Calculated properties

## HfSiCSn [P3m1], on the lattice of GeSiCSn
DFT (PBEsol) results
density of states within about 0.4 eV of the Fermi level: 0.470 states/eV per atom

## Ge5Si3 [P3m1], +1% biaxial strain in the (0001) plane
DFT (PBEsol) results
remark: doubtful: the gap is so narrow that the bands may be crossed or inverted
calculated band gap: 0.13 eV

## BaLaSi<sub>4</sub> [P2/m]
PET-OMAD-S (machine-learned potential) results
bulk modulus: 67 GPa

## As<sub>2</sub>Ga<sub>4</sub>PSb [Pm]
DFT (PBE) results
lowest optical phonon at the zone centre (negative if imaginary): 55.01 cm⁻¹

## Al<sub>2</sub>GaP<sub>3</sub> [I-4m2], ε<sub>biax</sub> = -1% in the (100) plane
DFT-LDA results
mean electron effective mass: 0.33 electron masses

## R8 elemental silicon [R-3], -0.5% uniaxial deformation along [0001]
Stillinger-Weber (force field) results
volume: 18.0 Å³ per atom
measured: unstrained Si (Fd-3m): volume = 20.02 Å³/atom (298 K, diffraction)

## CGe<sub>3</sub> [P-4m2]
DFT-LDA results
remark: doubtful
density of states within about 0.2 eV of the Fermi level: 0.108 states/eV per atom

## AlAsNi<sub>2</sub> [Pmn2<sub>1</sub>], +1.6% (001) biaxial strain, out-of-plane dimension fixed
r2SCAN meta-GGA results
calculated band gap: 0.00 eV

## Ba<sub>2</sub>O<sub>6</sub>SnZr [P4/mmm], in the unit cell of Sr<sub>2</sub>ZrSnO<sub>6</sub>
DFT (PBEsol) results
shear modulus (Hill average): 109.3 GPa
Young's modulus (Hill average): 276.0 GPa
elastic constant C11: 338.6 GPa
elastic constant C12: 141.8 GPa
elastic constant C13: 106.1 GPa

## HO<sub>2</sub>Ta [P4/mmm], in the unit cell of TaO<sub>2</sub>F
DFT (PBE) results
remark: doubtful
mean electron effective mass: 0.54 electron masses

## Sc2GaN3 [P-3m1], -2.25% biaxial strain in the (0001) plane
GW (G0W0@PBE) results
calculated band gap: 1.78 eV

## SSe<sub>2</sub>Sn<sub>3</sub> [P-3m1], at a pressure of 4.5 GPa
DFT (PBE) results
lowest optical phonon at the zone centre (negative if imaginary): 67.17 cm⁻¹

## AgPd<sub>2</sub>Sb<sub>4</sub>V<sub>2</sub> [I4/mmm]
DFT (PBE) results
net magnetic moment: 0.00 μB per atom

## Pt<sub>3</sub>SSe<sub>3</sub>Te<sub>2</sub> [P3m1]
DFT-LDA results
remark: doubtful
density of states within about 0.2 eV of the Fermi level: 0.313 states/eV per atom

## BaCaSi<sub>4</sub> [P-3m1], in the unit cell of BaSrSi<sub>4</sub>
r2SCAN+rVV10 results
density of states within about 0.2 eV of the Fermi level: 0.201 states/eV per atom

## Ge<sub>9</sub>Pb [Imm2]
SevenNet-l3i5 (machine-learned potential) results
bulk modulus: 54 GPa

## Al5InN6 [P31m]
PET-OMAD-S (machine-learned potential) results
volume: 11.2 Å³ per atom

## HfMoS<sub>4</sub> [P-6m2]
HSE03 results
calculated band gap: 0.00 eV

## CrFeCl4 [Cm], +2.4% biaxial strain in the (001) plane
rev-vdW-DF2 results
volume: 21.7 Å³ per atom

## SnMoS4, sheet
DFT (PBEsol) results
density of states within about 0.2 eV of the Fermi level: 0.350 states/eV per atom

## Ag<sub>3</sub>Co [Cmmm]
DFT (PBEsol) results
volume: 15.3 Å³ per atom

## O<sub>4</sub>RuTi [P2<sub>1</sub>/c], +3% (010) biaxial strain, out-of-plane dimension fixed
DFT (PBE) results
mean distance to the nearest neighbour: 2.009 Å
shortest distance from O to its first shell of neighbours: 2.008 Å
longest distance from O to its first shell of neighbours: 2.132 Å

## S<sub>5</sub>Se<sub>3</sub>Ta<sub>2</sub>W<sub>2</sub> [Cm]
PBE+D3(BJ) results
formation energy: -0.92 eV per atom

## COV<sub>2</sub> [P-6m2]
PBEsol+U results
calculated band gap: 0.00 eV

## Cd<sub>2</sub>CuO<sub>3</sub> [Immm]
DFT (PBE) results
density of states within about 0.2 eV of the Fermi level: 0.146 states/eV per atom

## AlC<sub>2</sub>MoTi<sub>2</sub> [P6<sub>3</sub>mc], at a pressure of 2.5 GPa
r2SCAN meta-GGA results
volume: 12.2 Å³ per atom

## GeS<sub>2</sub> (germanium disulphide) [Ibam], ε<sub>biax</sub> = -2.4% in the (001) plane
SCAN results
hole mass (harmonic mean over directions): 1.605 m_e

## N<sub>6</sub>Nb<sub>2</sub>Ti<sub>3</sub>Zr [P3m1], at a pressure of 12 GPa
r2SCAN meta-GGA results
lattice constant a: 3.030 Å
lattice constant c: 15.05 Å
density: 7.004 g/cm³
mean distance to the nearest neighbour: 2.129 Å
shortest distance from Ti to its first shell of neighbours: 2.088 Å
longest distance from Ti to its first shell of neighbours: 2.129 Å

## ZrPtSi [Pnma], +1.5% biaxial strain in the (001) plane
DFT (PBEsol) results
lattice constant a: 6.681 Å
lattice constant b: 3.944 Å
lattice constant c: 7.459 Å
density: 10.62 g/cm³
mean distance to the nearest neighbour: 2.573 Å
shortest distance from Pt to its first shell of neighbours: 2.481 Å
measured: ZrPtSi (Pnma): a = 6.597, b = 3.902, c = 7.54 Å (powder XRD, on the paper's own axes)

## As<sub>3</sub>Cd<sub>4</sub>K [R-3m]
r2SCAN meta-GGA results
lattice constant a: 4.497 Å
lattice constant c: 36.20 Å
density: 5.605 g/cm³
mean distance to the nearest neighbour: 2.777 Å
measured: a = 4.471, c = 35.91 Å (200 K, diffraction)

## PbSSeSn [Pmc2<sub>1</sub>]
rVV10 results
mean electron effective mass: 0.20 electron masses

## GeN<sub>4</sub>Si<sub>2</sub> [Pm], -3.6% (100) biaxial strain, out-of-plane dimension fixed
DFT-LDA results
remark: doubtful
hole mass (harmonic mean over directions): 3.972 m_e
energy relative to the unstrained cell: 51.54 meV/atom